| Formula | Space group | System | experiment | Theory | Remark | Volume [Å³/atom] |
|---|---|---|---|---|---|---|
| L12 ZrAl3 | - | - | ZrAl3 (I4/mmm): volume = 17.34 Å³/atom (diffraction) | HSE06 | - | 17.0 |
| InHCl | I4/mmm | - | - | HISS | - | 29.1 |
| HfWAu8 | Cmmm | - | - | HSE06 | - | 17.6 |
| Sn2SeTe | Pmm2 | - | - | optB86b-vdW | - | 30.0 |
| SrRhGe3 | I4mm | at 10 GPa | - | SevenNet-0 (machine-learned potential) | - | 18.6 |
| Nb2Al | P63/mmc | - | - | r2SCAN | - | 17.2 |
| rutile NbO2 | P42/mnm | - | NbO2 (I41/a): volume = 11.72 Å³/atom (diffraction) | MACE-MPA-0 (machine-learned potential) | - | 12.2 |
| RbMgSbI6 | P312 | at p = 8 GPa | - | BEEF-vdW | - | 34.9 |
| Ag5Al | P4/mmm | at p = 1.5 GPa | - | MS-B86bl | - | 16.6 |
| LiHBrI | Pm | - | - | r2SCAN | - | 28.5 |
| LaMnSi2 | Cmcm | - | volume = 18.86 Å³/atom (293 K, diffraction) | SevenNet-0 (machine-learned potential) | - | 18.6 |
| Ba2ZnCuAl6 | R-3m | - | - | r2SCAN+rVV10+SOC | - | 22.9 |
| Ti3W2Zn | Cmmm | - | - | MACE-MPA-0 (machine-learned potential) | - | 15.7 |
| CaScAu2Pb2 | P-3m1 | - | - | LDA | doubtful: it relaxed to a cell whose proportions differ from the given one's by over 8% | 22.5 |
| STe2 | Fmmm | - | - | HSE06+D3(BJ) | - | 27.8 |
| CsYW2O8 | P-3m1 | - | - | PBE0 | - | 22.0 |
| K2HfNbO6 | Fm-3m | - | - | LDA | - | 13.0 |
| InGaAsP | P-4m2 | +1.5% uniaxial strain along [001] | - | PET-OMat-S (machine-learned potential) | - | 25.2 |
| MgZnO2 | Pmmn | (100) plane strained biaxially by +3% | - | r2SCAN | - | 9.9 |
| Ca2RuZn3 | R-3m | - | - | HSE06 | - | 19.1 |
| Zr3MoW2Si3 | Amm2 | - | - | HSEsol | - | 16.3 |
| Cs2CN2 | C2/m | - | - | SCAN+rVV10 | - | 23.5 |
| Cu2GeSSe2 | Cmc21 | (010) plane strained biaxially by +1.2% | - | r2SCAN | - | 20.7 |
| CuAl4 | R-3m | - | - | EAM (force field) | - | 15.7 |
| Ni5Al2 | R-3m | - | - | HSE06 | - | 11.2 |
| Na2Ag2SeTe | P-6m2 | - | - | N12 | - | 24.2 |
| K2NaBi | P63/mmc | (0001) plane strained biaxially by -3% | - | HSE06 | - | 38.1 |
| AuAg2Zn | C2/m | - | - | r2SCAN | - | 16.5 |
| Pb4SSe2Te | C2/m | - | - | optB88-vdW | - | 31.2 |
| HgCdSe2 | R3m | - | - | PBEsol | - | 28.5 |
| Ir2AlSi | Fm-3m | - | - | PBEsol | - | 13.3 |
| AlSiS | R-3m | - | - | optB88-vdW | - | 22.1 |